crystal & symmetry & functional & remark & result & measured \\
\hline
BaGeSi₅N₈ & No. 8 & hybrid DFT (HSE06) & - & calculated lowest direct bandgap 4.91 eV; calculated band gap in the presence of spin-orbit coupling 4.64 eV; density 4.18 g/cm^3; formation energy with respect to competing phases 17 meV/atom & - \\
BaFe₂(P₂O₇)₂ & No. 2 & hybrid DFT (HSE06) & - & calculated lowest direct bandgap 4.17 eV; density 3.45 g/cm^3; formation energy with respect to competing phases -21 meV/atom & - \\
AgCdGaTe₃ & No. 8 & hybrid DFT (HSE06) & - & calculated lowest direct bandgap 0.75 eV & - \\
Ag₂S & No. 224 & hybrid DFT (HSE06) & - & calculated lowest direct bandgap 2.60 eV; calculated band gap in the presence of spin-orbit coupling 2.49 eV; density 5.10 g/cm^3 & Ag2S (P21/c): band gap 1.1 eV (approximate), band gap 1.03 eV; Ag2S (acanthite, P21/c): density 7.3 g/cm³ (specific gravity) \\
K3TaO4 & Pmn21 & hybrid DFT (HSE06) & - & calculated lowest direct bandgap 5.17 eV & - \\
CuAlF₆ & No. 148 & hybrid DFT (HSE06) & - & calculated lowest direct bandgap 3.92 eV & - \\
K₅Li₃BaMgNi₂As₄S₄ & No. 2 & hybrid DFT (HSE06) & - & calculated lowest direct bandgap 1.59 eV; calculated band gap in the presence of spin-orbit coupling 1.59 eV & - \\
Lu₄Sn₃O₁₂ & No. 2 & hybrid DFT (HSE06) & - & calculated lowest direct bandgap 4.46 eV; calculated band gap in the presence of spin-orbit coupling 4.37 eV; density 8.64 g/cm^3; formation energy with respect to competing phases 12 meV/atom & - \\
Sr₂TiGeO₆ & No. 225 & hybrid DFT (HSE06) & - & calculated lowest direct bandgap 4.40 eV; calculated band gap in the presence of spin-orbit coupling 4.38 eV & - \\
Cs₃K(SO₄)Te & No. 31 & hybrid DFT (HSE06) & - & calculated lowest direct bandgap 3.28 eV; density 3.73 g/cm^3; formation energy with respect to competing phases 22 meV/atom & - \\
Na2B5C2N3 & C2221 & hybrid DFT (HSE06) & - & calculated lowest direct bandgap 2.49 eV & - \\
alpha-OsP₄ & No. 14 & hybrid DFT (HSE06) & - & calculated lowest direct bandgap 1.72 eV & OsP4 (h, triclinic, P-1): band gap 0.6 eV (powder, 450 to 500 K, thermal gap, twice the resistivity activation energy, resistivity vs temperature) \\
monoclinic CeNbO₄ & - & hybrid DFT (HSE06) & - & calculated lowest direct bandgap 2.92 eV; calculated band gap in the presence of spin-orbit coupling 2.81 eV & band gap 3.25 eV (monoclinic fergusonite, powder, 300 K, diffuse reflectance) \\
LiBaAgGeS₄ & No. 113 & hybrid DFT (HSE06) & - & calculated lowest direct bandgap 2.71 eV; calculated band gap in the presence of spin-orbit coupling 2.71 eV & - \\
stannite Cu₂HgGeS₄ & - & r²SCANh & - & calculated lowest direct bandgap 0.97 eV; density 5.53 g/cm^3; formation energy with respect to competing phases -14 meV/atom & density 5.5339 g/cm³ (low-temperature tetragonal, calculated from X-ray cell); Cu2HgGeS4 (high-temperature orthorhombic, Pmn21): band gap 1.6 eV \\
TlPrS2 & R-3m & hybrid DFT (HSE06) & 4f levels left out & calculated lowest direct bandgap 2.96 eV; calculated band gap in the presence of spin-orbit coupling 2.14 eV & - \\
CsGaTeS & Cc & hybrid DFT (HSE06) & - & calculated lowest direct bandgap 3.38 eV; calculated band gap in the presence of spin-orbit coupling 3.03 eV & - \\
Mn4Po3Se & I-42m & hybrid DFT (HSE06) & - & calculated lowest direct bandgap 2.16 eV; calculated band gap in the presence of spin-orbit coupling 1.79 eV & - \\
AlPoI & No. 62 & hybrid DFT (HSE06) & - & calculated lowest direct bandgap 2.71 eV & - \\
PbAsO2Cl & P212121 & hybrid DFT (HSE06) & - & calculated lowest direct bandgap 4.48 eV; calculated band gap in the presence of spin-orbit coupling 3.93 eV & - \\
Ca3CdO4 & Cmmm & hybrid DFT (HSE06) & - & calculated lowest direct bandgap 4.48 eV & - \\
Ca₄NiO₆ & No. 167 & hybrid DFT (HSE06) & - & calculated lowest direct bandgap 3.04 eV & - \\
Ag₁₅MoI₂F₁₂ & No. 12 & hybrid DFT (HSE06) & - & calculated lowest direct bandgap 1.01 eV & - \\
InRhO₃ perovskite & - & hybrid DFT (HSE06) & - & calculated lowest direct bandgap 2.19 eV; calculated band gap in the presence of spin-orbit coupling 2.17 eV & - \\